How well do first-principles methods describe C4H8CaO10P2 (P2/c)?

### Volume
| source | value | notes |
|---|---|---|
| r2SCAN+rVV10 | 9.81 Å³/atom | calculated |
| lab | 10.13 Å³/atom | 85 K, diffraction |